1. GaAlSb2 (P-4m2, No. 115): DFT-LDA atomic volume 28.3 A^3/atom
2. InGaSbN3 (I4mm, No. 107): GGA-PBE atomic volume 13.6 A^3/atom
3. YScAuGa (P-42m, No. 111): GGA-PBEsol atomic volume 20.6 A^3/atom
4. In2TeS (R-3m, No. 166): PET-OMat-S (machine-learned potential) atomic volume 26.9 A^3/atom
5. KLaTi2O6 (I-42m, No. 121), biaxial ε_∥ = +3%, (001) plane: PET-OMat-S (machine-learned potential) atomic volume 12.6 A^3/atom
6. fcc cobalt: rSCAN atomic volume 10.8 A^3/atom [observed: volume = 11.13 Å³/atom (291 K, diffraction)]
7. L12 LaPb3: PBE+D3 atomic volume 29.6 A^3/atom [observed: volume = 29.52 Å³/atom (diffraction)]
8. NbTiRu2O8 (P2/m): GGA-PBEsol atomic volume 10.7 A^3/atom
9. In2GaAs3 (P3m1, No. 156): GGA-PBEsol atomic volume 26.4 A^3/atom
10. SiGe (Pmma, No. 51), biaxial ε_∥ = +1.2%, (100) plane: GFN1-xTB (tight binding) atomic volume 23.5 A^3/atom
11. rock-salt gallium(II) telluride (Fm-3m, No. 225), P = 4 GPa: WC atomic volume 23.7 A^3/atom [observed: GaTe (C2/m) at ambient pressure: volume = 29.94 Å³/atom (diffraction)]
12. AlBN2 (P3m1), at 8 GPa: AM05 atomic volume 8.0 A^3/atom
13. InAgO (Cmme, No. 67): r²SCAN atomic volume 19.1 A^3/atom
14. TiO2 (titania) (P3221, No. 154): PET-MAD-S 1.6 (machine-learned potential) (remark: doubtful) atomic volume 19.7 A^3/atom [observed: TiO2 (P42/mnm): volume = 10.39 Å³/atom (diffraction)]
15. La2CuAl (P4/mmm, No. 123), -1% strain applied along the [001] axis: vdW-DF-cx atomic volume 24.8 A^3/atom
16. Sr2NbSnO6 (P4/mmm, No. 123): PW91 atomic volume 14.2 A^3/atom